Computed values

Si3CGe2 (#44), ε_biax = +1.5% in the (001) plane by DFT (PBE) -> density of states within about 0.2 eV of the Fermi level 0.075 states/eV per atom
CoRuSi4 (#123), 12 GPa by PW91 -> density of states within about 0.2 eV of the Fermi level 0.384 states/eV per atom
C54-TiSi2, ε_biax = -3% in the (010) plane by r2SCAN meta-GGA -> density of states within about 0.2 eV of the Fermi level 0.326 states/eV per atom, energy relative to the unstrained cell 40.17 meV/atom, mean in-plane stress, positive in tension -16.52 GPa
Pt2GeSi (#123) by DFT-LDA -> density of states within about 0.2 eV of the Fermi level 0.478 states/eV per atom, mean Fermi velocity 6.726 10⁵ m/s
AuPt3 (#221) by DFT-LDA -> density of states within about 0.2 eV of the Fermi level 1.055 states/eV per atom, mean Fermi velocity 4.029 10⁵ m/s
NaLiMn2S4 (Pmm2), +1% biaxial strain in the (001) plane, other dimensions held by vdW-DF2 (remark: not the ground state) -> density of states within about 0.2 eV of the Fermi level 0.410 states/eV per atom, spin polarisation near the Fermi level 86.52 %, largest spin moment on one atom 3.862 μB
Li3Ag2F5 (#139) by r2SCAN meta-GGA (remark: doubtful) -> density of states within about 0.2 eV of the Fermi level 0.162 states/eV per atom
CoZnOS (P3m1), +1.2% biaxial strain in the (0001) plane by DFT (PBEsol) -> density of states within about 0.2 eV of the Fermi level 0.677 states/eV per atom, mean Fermi velocity 1.296 10⁵ m/s, spin polarisation near the Fermi level -89.58 %, largest spin moment on one atom 2.434 μB, energy relative to the unstrained cell 1.918 meV/atom, mean in-plane stress, positive in tension 1.768 GPa
FeCuBaYO5 (#99), ε_biax = -1.5% in the (001) plane by DFT (PBEsol) -> density of states within about 0.2 eV of the Fermi level 0.224 states/eV per atom, largest spin moment on one atom 3.549 μB
Ga2NP (P3m1), -1% biaxial strain in the (0001) plane by WC -> density of states within about 0.2 eV of the Fermi level 0.091 states/eV per atom
SnHg3Se2Te2 (#47) by DFT (PBEsol) -> density of states within about 0.2 eV of the Fermi level 0.297 states/eV per atom
PdTh (#62) by DFT (PBEsol) -> density of states within about 0.2 eV of the Fermi level 0.864 states/eV per atom
VTi2TaSi4 (#25) by BLYP (remark: doubtful: the k-mesh, or the interpolation on it, may be too coarse) -> density of states within about 0.2 eV of the Fermi level 0.595 states/eV per atom
VMoTi2Si4 (#25) by WC -> density of states within about 0.2 eV of the Fermi level 0.597 states/eV per atom
δ-WN (P-6m2) by DFT (PBEsol) -> density of states within about 0.2 eV of the Fermi level 0.487 states/eV per atom, mean Fermi velocity 7.383 10⁵ m/s
Mo6W (#69) by r²SCAN+rVV10 -> density of states within about 0.2 eV of the Fermi level 0.519 states/eV per atom
WVGe2Si2 (#123), ε_biax = +1% in the (001) plane by optB86b-vdW -> density of states within about 0.2 eV of the Fermi level 0.369 states/eV per atom, energy relative to the unstrained cell 3.235 meV/atom, mean in-plane stress, positive in tension 3.702 GPa
Cd2Fe3Mn3 (#187) by DFT-LDA -> density of states within about 0.2 eV of the Fermi level 1.138 states/eV per atom, spin polarisation near the Fermi level 59.63 %, largest spin moment on one atom 1.736 μB
AlB2-type TaB2 (#191), constrained to the MoB2 lattice by DFT (PBEsol) -> density of states within about 0.2 eV of the Fermi level 0.311 states/eV per atom, mean Fermi velocity 9.349 10⁵ m/s, shear modulus (Hill average) 245.9 GPa, Young's modulus (Hill average) 607.8 GPa, elastic constant C11 747.0 GPa, elastic constant C12 181.5 GPa; vs experiment: unstrained TaB2 (P6/mmm): shear modulus = 228 GPa (powder), Young's modulus = 478 GPa (ceramic, 298 K, extrapolated to zero porosity)
TaTiBa2O6 (#123), ε_biax = -3% in the (110) plane by DFT (PBE) -> density of states within about 0.2 eV of the Fermi level 0.213 states/eV per atom, energy relative to the unstrained cell 27.77 meV/atom, mean in-plane stress, positive in tension -11.57 GPa
Ca2N (R-3m) by rev-vdW-DF2 -> density of states within about 0.2 eV of the Fermi level 0.308 states/eV per atom, mean Fermi velocity 4.524 10⁵ m/s
Pd2AgCo2Si5 (#99) by DFT-LDA -> density of states within about 0.2 eV of the Fermi level 0.505 states/eV per atom
MoW2Nb (#99) by WC -> density of states within about 0.2 eV of the Fermi level 0.452 states/eV per atom, mean Fermi velocity 7.388 10⁵ m/s
CuAg2Co (#160), -2% [0001] uniaxial strain by DFT-LDA -> density of states within about 0.2 eV of the Fermi level 0.789 states/eV per atom, mean Fermi velocity 3.828 10⁵ m/s, spin polarisation near the Fermi level -61.82 %, largest spin moment on one atom 1.530 μB, energy relative to the unstrained cell 3.679 meV/atom, uniaxial stress, positive in tension -4.441 GPa
tetragonal WSi2 (#139), -2.25% biaxial (100) strain at constant perpendicular cell length by LDA+SOC -> density of states within about 0.2 eV of the Fermi level 0.087 states/eV per atom
Sn (#74), ε_biax = -1.5% in the (001) plane by DFT (PBEsol) -> density of states within about 0.2 eV of the Fermi level 0.443 states/eV per atom, mean Fermi velocity 13.03 10⁵ m/s, mean in-plane stress, positive in tension -2.208 GPa
delafossite PdCoO2 (R-3m) by DFT-LDA (remark: doubtful) -> density of states within about 0.2 eV of the Fermi level 0.171 states/eV per atom
FeLaO3 (#167), spin-restricted by DFT-LDA -> density of states within about 0.2 eV of the Fermi level 1.171 states/eV per atom
V2GdLaO6 (#123) by DFT (PBE) (remark: not the ground state; doubtful) -> density of states within about 0.2 eV of the Fermi level 0.849 states/eV per atom, spin polarisation near the Fermi level 0.11 %, largest spin moment on one atom 6.678 μB
AlBiO3 (#25), 12 GPa by revPBE+D3(BJ) -> density of states within about 0.2 eV of the Fermi level 0.365 states/eV per atom
Ti3Hf3C4 (#156) by r²SCAN+rVV10 (remark: doubtful) -> density of states within about 0.2 eV of the Fermi level 0.279 states/eV per atom
rock-salt HfN (Fm-3m) by r2SCAN meta-GGA -> density of states within about 0.2 eV of the Fermi level 0.296 states/eV per atom, mean Fermi velocity 11.10 10⁵ m/s